## cubic Pb2HfTaO6 in Fm-3m
PBE results
remark: doubtful: it includes the strain energy of another functional's geometry
ΔEf: -2.3 eV per atom

## hexagonal SnVS2Se2 in P-6m2
PBE+D3(BJ) results
volume: 20 Å³/atom

## monoclinic Al2GaP3 in Cc, +3% biaxial strain in (001), no Poisson relaxation
HSE06@PBE results
calculated band gap: 2.2 eV

## monoclinic HfSi2N4 in Cc
PET-OMAD-S (machine-learned potential) results
volume: 11 Å³/atom

## SnSi7 in P3m1, +2.4% uniaxial strain along [0001]
r²SCAN results
volume: 22 Å³/atom

## tetragonal WSiC2 in I-42d, (001)-plane biaxial strain: -2%
PBEsol results
unit cell dimension a: 4.531 angstrom
c: 8.890 angstrom
density ρ: 8.586 g/cm3
average nearest-neighbor distance: 1.916 angstrom
shortest Si–X distance (X in the first shell): 1.880 angstrom
maximum first-shell bond length around silicon: 1.880 angstrom

## NaFeO2 in C2/m, -1% biaxial strain in the (100) plane
PBE results
unit cell dimension a: 5.401 angstrom
lattice parameter b: 2.983 angstrom
c: 5.607 angstrom
density ρ: 4.294 g/cm3
average nearest-neighbor distance: 2.118 angstrom
shortest Na–X distance (X in the first shell): 2.375 angstrom
measured: unstrained NaFeO2 (phase not stated): density 4.05 g/cm³

## β-InGaO3, +1.6% biaxial strain in (001), no Poisson relaxation
PBEsol results
conduction-band effective mass: 0.20 m_0

## Ca3Ce3CdPb in R-3m
PBEsol results
volume: 29 Å³/atom

## orthorhombic CoPd3Ni2 in Amm2, +3% biaxial strain in (001), no Poisson relaxation
EAM (force field) results
elastic strain energy: 25.27 meV/atom
average of the two in-plane principal stresses (tension taken as positive): 9.701 GPa

## CoPd in P3m1
EAM (force field) results
volume: 13 Å³/atom

## trigonal Zr2N2S in P-3m1, (11-20)-plane biaxial strain: -1.2%
PBEsol results
unit cell dimension a: 3.572 angstrom
c: 6.294 angstrom
density ρ: 5.726 g/cm3
average nearest-neighbor distance: 2.241 angstrom
shortest N–X distance (X in the first shell): 2.112 angstrom
maximum first-shell bond length around nitrogen: 2.153 angstrom
measured: unstrained Zr2N2S (P-3m1): a = 3.605, c = 6.412 Å (diffraction)